Formula & Symmetry & System & Theory & Remark & Result & observed \\
\hline
Al$_2$As$_3$Ga$_2$P & Fmm2, orthorhombic & +0.75% biaxial strain parallel to (001) & optB88-vdW & - & calculated minimum direct band gap 1.169 eV & - \\
Nb5Fe & P4/mmm & +1.6% biaxial strain in the (001) plane & r²SCAN+rVV10 & - & near-Fermi-level density of states (DOS, window half-width ≈ 0.2 eV) 1.056 states/eV per atom; spin polarization ratio near the Fermi energy 6.65 %; largest local magnetic moment (spin contribution) 2.218 μB; ΔE vs. the undeformed cell 6.243 meV/atom; mean in-plane normal stress in the tension-positive convention 3.705 GPa & - \\
CuFe$_3$ & I4/mmm, tetragonal & - & r²SCAN+rVV10 & - & volume 12 Å³/atom & - \\
HgSe$_2$Te$_2$Zn$_3$ & Cm, monoclinic & - & MS0 & doubtful: it includes the strain energy of another functional's geometry & heat of formation -0.4 eV/atom & - \\
Ca$_2$CuPd$_3$ & R$\bar{3}$m, rhombohedral & with the lattice vectors of Ca$_2$Pd$_3$Ag & r²SCAN & - & room-temperature resistivity 12 μΩ·cm & - \\
Ba$_2$CuZn & P4/mmm, tetragonal & - & GGA-PBEsol & - & lowest Γ-point phonon frequency excluding acoustic modes (imaginary reported as negative) 49.78 cm-1; phonon-limited in-plane resistivity ρ$_{ab}$ at 300 K 52.44 μΩ·cm; phonon-limited electrical resistivity ρ$_c$ at 300 K 50.62 μΩ·cm; total EPC strength λ 1.093; electron mean free path (EMFP) at 300 K 2.339 nm & - \\
MgZnO2 & P-4m2 & -2% uniaxial strain along [001] & PET-MAD-S 1.6 (machine-learned potential) & - & volume 12 Å³/atom & - \\
AgAlSe2 & P-4m2 & +2.4% biaxial strain in the (001) plane & mBJ+SOC & - & calculated minimum direct band gap 1.642 eV & unstrained AgAlSe2 (I-42d): band gap 2.55 eV \\
CuScCl4 & I-4 & on the lattice of CuInCl4 & r²SCAN & - & mean nearest-neighbor separation 2.317 Å; mean bond length between the Sc site and its 4 nearest neighbours 2.361 Å & - \\
rock-salt indium(III) arsenide & - & uniaxial strain ε = -4.5% along [110] & optB88-vdW & doubtful & ΔE vs. the undeformed cell 10.08 meV/atom & - \\
ScAlN2 & P-4m2 & -2% biaxial strain in the (001) plane & LC-ωPBE & - & calculated minimum direct band gap 9.572 eV & - \\
TiSe$_2$ (titanium diselenide) & Pbcn, orthorhombic & (001) plane strained biaxially by -2.4%, remaining dimensions unchanged & r²SCAN & - & lowest Γ-point phonon frequency excluding acoustic modes (imaginary reported as negative) 74.72 cm-1 & - \\
HfThCl8 & I-4m2 & - & GGA-PBEsol & doubtful: two programs disagree under PBEsol & calculated bandgap 3.2 eV & - \\
BeCdSn2SbAs3 & Cm & - & r²SCAN & - & heat of formation -0.2 eV/atom & - \\
Al$_3$Fe$_2$Mn & P4/mmm, tetragonal & - & LDA & - & near-Fermi-level density of states (DOS, window half-width ≈ 0.4 eV) 1.068 states/eV per atom; spin polarization ratio near the Fermi energy -45.70 %; largest local magnetic moment (spin contribution) 1.998 μB & - \\
As$_4$Cs$_3$H$_4$Rb & P1, triclinic & pressure: 2 GPa & HSE & - & calculated bandgap 1.2 eV & - \\